Calculated properties

LDA predicts that antiperovskite Sc₃BPb has a mean atomic volume of 19.2 Å³ per atom. Experiment gives Sc3BPb (Pm-3m) a volume of 19.75 Å³/atom (diffraction).